Computed values

With optB88-vdW, we obtain for SrCaIr4Ge4 (Cmmm) (+0.5% biaxial strain in the (001) plane) a computed band gap of 0.00 eV.
In experiments on unstrained HgSe (F-43m), the volume is 28.07 Å³/atom (diffraction). With DFT-PBEsol, we obtain for zinc-blende HgSe (F-43m) (+2% biaxial strain in the (110) plane) a volume of 29.4 Å³/atom.
Calculations on Cs2NaZnF6 (Fm-3m) with DFT-PBEsol yield a lowest optical phonon at the zone centre (negative if imaginary) of 76.04 cm⁻¹.
With DFT-PBEsol, we obtain for B4N2AsP (Pm) a lowest optical phonon at the zone centre (negative if imaginary) of 158.8 cm⁻¹.